Computed values

formula  space group  case  expt.  theory  result
Nb4W5Bi(1 0 0) surface  P4/m, no. 83  -  -  r²SCAN  work function 4.15 eV
Ru3Rh(0001) surface  P6_3/mmc, no. 194  -  -  GGA-PBEsol  work function 5.24 eV
ZrNbFe2Co2AlSn  P-4m2  -  -  r²SCAN+rVV10  largest atomic moment 1.69 μB; magnetisation 0.00 T; size of the spin polarisation at Fermi level 0.00 %; lead of parallel spins over the best other order -112 meV per magnetic atom
MnO  I-4m2, no. 119  -  MnO (rock-salt, Fm-3m): ordered moment = 4.7 μB (for Mn)  HSE  largest atomic moment 4.00 μB; magnetisation 0.00 T; lead of parallel spins over the best other order -207 meV per magnetic atom
CuFeRh2O5  P-6m2, no. 187  -  -  r²SCAN+U  bulk modulus 204 GPa
Ca2MnNbO6  P1  -  -  HSE  theoretical band gap 0.11 eV
Mn3SiB  Pm-3m, no. 221  -  -  r²SCAN  bulk modulus 78 GPa
InRuO4  P2_1/c, no. 14  -  -  r²SCAN  formation energy -1.35 eV/atom
MgZr2Fe2  P4/mbm, no. 127  double counting: fixed, bands: r2scan, kelvin: 600  -  r²SCAN+DMFT at 600 K with a fixed double counting, paramagnetic  paramagnet's gap by DMFT 0.0 eV; paramagnet's largest lasting local moment along one axis by DMFT 0.71 μB; largest instantaneous local moment along one axis by DMFT 1.86 μB
AlN  Pm-3n, no. 223  -  AlN (F-43m): smallest direct gap = 5.93 eV (film, spectroscopic ellipsometry)  G₀W₀@HSE06  least direct gap by G0W0 from HSE06 5.13 eV; excess of the least direct gap over the band gap by G0W0 from HSE06 0.00 eV
2H-BaMnO3  P6_3/mmc, no. 194  -  -  r²SCAN+U  theoretical least direct gap 2.75 eV
LaGeP2  P1, no. 1  -  -  r²SCAN+rVV10  density 5.09 g/cm³; energy above competing phases 63 meV/atom; cohesive energy 4.75 eV/atom
AgZrO3  P21/c  -  -  r²SCAN  density 6.60 g/cm³; energy above competing phases 37 meV/atom; cohesive energy 5.69 eV/atom; states at Fermi level 0.08 per eV per atom
orthorhombic SrCuO2  -  -  -  r²SCAN  Young's modulus 125 GPa
Mn3Fe4Pd(1 3 1) surface  Fmmm, no. 69  -  -  r²SCAN  surface energy 1.89 J/m2
LaCo2As3  Amm2, no. 38  -  -  r²SCAN+rVV10  largest atomic moment 1.02 μB; magnetisation 0.00 T; size of the spin polarisation at Fermi level 0.00 %; lead of parallel spins over the best other order -48 meV per magnetic atom
bixbyite In2O3  Ia-3, no. 206  -  formation enthalpy = -925.79 kJ/mol, or -1.919 eV/atom (cubic, 298.15 K)  r²SCAN  formation energy -1.85 eV/atom
Ga2IrO6(0 0 1) surface  P2_12_12, no. 18  -  -  r²SCAN  surface energy 1.29 J/m2
Zn3HfO5  Pnma, no. 62  -  -  r²SCAN  net magnetic moment 0.00 μB/atom
CuB2O4  P4_2/mnm, no. 136  -  CuB2O4 (I-42d): optical gap = 3.8 eV (onset of charge-transfer absorption; weaker crystal-field absorption at 1.35-2.5 eV)  r²SCAN+U  theoretical band gap 2.13 eV
HfRh6Zn5  Cmmm, no. 65  -  -  r²SCAN  energy to give off solid Zn 0.86 eV per Zn atom; mass that the first step gives off as Zn 11.6 %
MgF2  P-62m, no. 189  -  MgF2 (P42/mnm): cohesive energy = 4.91 eV per atom (heats of formation); MgF2 (sellaite, rutile type, P42/mnm): density = 3.177 g/cm³ (291 K, X-ray diffraction)  r²SCAN  density 3.73 g/cm³; energy above competing phases 250 meV/atom; cohesive energy 4.74 eV/atom
La2PdAgBi4  Pccm  -  -  r²SCAN+rVV10  net magnetic moment 0.00 μB/atom
YPaO4  I4_1/amd, no. 141  -  -  r²SCAN  density 8.26 g/cm³; energy above competing phases -156 meV/atom; cohesive energy 7.66 eV/atom
SnGe2  P-1, no. 2  -  -  r²SCAN  density 5.47 g/cm³; energy above competing phases 32 meV/atom; cohesive energy 3.64 eV/atom; states at Fermi level 0.00 per eV per atom
LiTiSCl3  P2/m, no. 10  -  -  rev-vdW-DF2  density 2.59 g/cm³; energy above competing phases 30 meV/atom
NaSrVO4  Cmcm, no. 63  -  -  HSE  theoretical least direct gap 5.29 eV
TiGeF6  R3  -  -  HSE  theoretical least direct gap 5.08 eV
Mn2HfAl  Fm-3m, no. 225  -  -  r²SCAN  bulk modulus 91 GPa
Hf3BN5  Pbam  -  -  r²SCAN  formation energy -1.69 eV/atom
ZrAs2O5  P2/c, no. 13  -  -  r²SCAN+rVV10  density 4.77 g/cm³; energy above competing phases 64 meV/atom; cohesive energy 5.47 eV/atom
Mn2Ga2C  P6_3/mmc, no. 194  j: 0.38, double counting: fixed, bands: r2scan, kelvin: 600  -  r²SCAN+DMFT at 600 K with J = 0.38 eV and a fixed double counting  magnetic ions' share of the states at the poorer edge of the gap by DMFT, taken as 0 if there is no gap or a wide band sets it 0.00 %